LuNi2B2C (I4/mmm), +3.6% biaxial strain in the (110) plane, other dimensions held; PBEsol; density of states N(E) averaged over approximately EF ± 0.2 eV: 0.504 states/eV per atom; E_strain: 37.89 meV/atom; avg. in-plane stress (+ = tension): 15.35 GPa
trigonal Ir2RhMo (#156), with the lattice vectors of MoRhCo2; PBEsol; density of states N(E) averaged over approximately EF ± 0.2 eV: 0.728 states/eV per atom; ⟨vF⟩: 5.351 10⁵ m/s; intraband plasma frequency ωp (isotropic average): 7.152 eV; bare in-plane plasma frequency ωp,ab: 7.810 eV; unscreened plasma frequency along c: 5.611 eV; orientation-averaged ρλ product: 6.114 10⁻¹⁶ Ω m²
HfSTe, sheet; PBE; density of states N(E) averaged over approximately EF ± 0.2 eV: 0.182 states/eV per atom
hexagonal VWSe4 (#187); PBEsol; density of states N(E) averaged over approximately EF ± 0.2 eV: 0.269 states/eV per atom; near-EF spin polarization: -27.57 %; maximum local spin moment: 1.022 μ_B
orthorhombic TaSi (#65); PW91; density of states N(E) averaged over approximately EF ± 0.2 eV: 0.419 states/eV per atom; ⟨vF⟩: 8.116 10⁵ m/s
monoclinic Pd2RhIr (#12), uniaxially strained by -2% along [001]; LDA; density of states N(E) averaged over approximately EF ± 0.2 eV: 1.437 states/eV per atom; ⟨vF⟩: 3.456 10⁵ m/s
beta-cobalt; revPBE; density of states N(E) averaged over approximately EF ± 0.2 eV: 1.204 states/eV per atom; ⟨vF⟩: 3.664 10⁵ m/s; near-EF spin polarization: -74.57 %; Voigt–Reuss–Hill shear modulus: 95.39 GPa; polycrystalline Young's modulus (Hill): 246.6 GPa; stiffness matrix element C11: 272.5 GPa [lab value: Young's modulus 199.7 GPa (β (fcc), 298 K), C11 225 GPa (298 K); Co (hcp, P63/mmc): shear modulus 76.4 GPa]
Sr2ZrCrO6 (P4/mmm); PBE; density of states N(E) averaged over approximately EF ± 0.2 eV: 0.384 states/eV per atom; near-EF spin polarization: 100 %; maximum local spin moment: 2.070 μ_B
orthorhombic TiNbSiGe (#47); r2SCAN; density of states N(E) averaged over approximately EF ± 0.2 eV: 0.450 states/eV per atom
tetragonal Cr2W2Ta (#139); LDA; density of states N(E) averaged over approximately EF ± 0.2 eV: 0.486 states/eV per atom
trigonal AlGaCO (#156); PBE+D3(BJ); density of states N(E) averaged over approximately EF ± 0.2 eV: 0.078 states/eV per atom
Mo (Im-3m); PBEsol; density of states N(E) averaged over approximately EF ± 0.2 eV: 0.620 states/eV per atom; ⟨vF⟩: 7.967 10⁵ m/s; Voigt–Reuss–Hill shear modulus: 127.7 GPa; polycrystalline Young's modulus (Hill): 332.9 GPa; stiffness matrix element C11: 499.5 GPa; stiffness matrix element C12: 172.8 GPa [lab value: shear modulus 125.6 GPa (bcc, polycrystal, 293 K), Young's modulus 343 GPa (single crystal or bulk), C11 450 GPa (bcc), C12 176 GPa (bcc)]
Al4PSb3 (Cmmm); PW91; density of states N(E) averaged over approximately EF ± 0.2 eV: 0.487 states/eV per atom
AuSbTe2 (P3m1); WC; density of states N(E) averaged over approximately EF ± 0.2 eV: 0.344 states/eV per atom
PdTiSi2 (Pmn21), on the lattice of PdNiSi2; r2SCAN; density of states N(E) averaged over approximately EF ± 0.2 eV: 0.359 states/eV per atom
tetragonal CuCoTi2 (#99); PBE; density of states N(E) averaged over approximately EF ± 0.2 eV: 1.017 states/eV per atom; ⟨vF⟩: 2.106 10⁵ m/s; near-EF spin polarization: -29.54 %; maximum local spin moment: 0.874 μ_B